Calculations on Ag2PdO2 (Immm) with DFT (PBEsol) yield a volume per atom of 13.3 Å³ per atom. As measured, Ag2PdO2 (Immm) has a volume of 13.56 Å³/atom (diffraction). With revPBE, we obtain for LiSn2As2 (R-3m) a P-wave velocity of 3.06 km/s, a transverse sound velocity of 1.58 km/s and a Debye temperature TD of 167 K. With r2SCAN+D4, we obtain for Tl4Ta2S11 (P-1) a volume per atom of 26.2 Å³ per atom. When Tl4Ta2S11 (P-1) is measured, the volume is 25.74 Å³/atom (diffraction). With DFT (PBEsol), we obtain for CaFe4Sb12 (Im-3) a P-wave velocity of 4.63 km/s, a transverse sound velocity of 2.61 km/s and a Debye temperature TD of 306 K. With AM05, we obtain for orthorhombic lanthanum gallium oxide a bulk elastic modulus of 169 GPa. Experimentally, it has a bulk modulus of 165 GPa (second-order Birch-Murnaghan fit to published V-P data). Calculations on filled skutterudite LaRu4Sb12 with RPBE yield a bulk elastic modulus of 88 GPa. Experiment gives it a bulk modulus of 98 GPa (filled skutterudite). Calculations on Cd4As2Br3 (Pa-3) with hybrid DFT (HSE06) yield a formation enthalpy of -0.61 eV atom⁻¹. With rVV10, we obtain for Pb3(B3O7)(NO3) (Pnma) a lattice constant a of 10.447 angstrom, a lattice constant b of 8.100 angstrom and a c-axis length of 11.124 angstrom. Experiment gives Pb3(B3O7)(NO3) (Pnma) a = 10.348, b = 7.891, c = 11.212 Å (293 K, diffraction, on the paper's own axes).